Computed values

GaTeCl in Pnnm, orthorhombic, 2D sheet, 1 layer thick by PBE0@PBE => theoretical band gap 3.78 eV
NbMoN2 in P3m1, trigonal, niobium-site tantalum (site 2 of 2), on 1 of 8 sublattice sites by DFT-LDA => density of states within about 0.4 eV of the Fermi level 0.328 states/eV per atom
MgGeO3 in C2/m, (001) surface, 17.2 Å film by r2SCAN meta-GGA => theoretical smallest direct gap 1.958 eV [experimental value: bulk MgGeO3 (Pbca): optical gap 5.68 eV (polycrystal, 295 K, diffuse reflectance)]
ordered W0.5Mo0.5Te2 in Cm, monoclinic by r²SCAN+rVV10 => hole mass (harmonic mean over directions) 1.359 m_e
InGa3SeS3 in P3m1, trigonal, selenium-site bismuth, on 1 of 4 sublattice sites by DFT-LDA (remark: doubtful: the moment doesn't fit the electron count, so bands are partly filled on this k-mesh) => net spin moment of the cell 0.555 μB, largest spin moment on one atom 0.118 μB
(001)-oriented yttrium orthoniobate surface in P2/c, monoclinic, 5.3 Å thick film by MACE-MPA-0 (machine-learned potential) => surface energy 0.75 J/m²
Zr6FeTe2 in P31m by r2SCAN meta-GGA => lattice constant a 7.809 Å, lattice constant c 3.604 Å
(10-10)-oriented ordered PbS0.5Se0.5 surface in R-3m, rhombohedral, 3.7 Å thick film by DFT (PBEsol) => ionization potential 4.37 eV
W2MoS5Se in Cm, monoclinic, 2D sheet, 2 ML by HSEsol => theoretical smallest direct gap 2.044 eV
Sc2TaNbO8 in Cm, monoclinic by DFT (PBE) (remark: doubtful: the cell and its end members may not have kept one structure) => energy of mixing from ScTaO4 and ScNbO4 in the Cmc21 structure 1.411 meV/atom
ordered Zr0.5Ti0.5N in P4/mmm, tetragonal, neutral nitrogen vacancy (next to 2 Ti and 4 Zr), 32-atom supercell, referenced to the pure elements by PET-OMat-S (machine-learned potential) => defect formation energy 3.28 eV
Si3GeSn2 in P1, triclinic by LAK => theoretical widest gap near the Fermi level 0.477 eV, theoretical gap between filled and empty levels 0.477 eV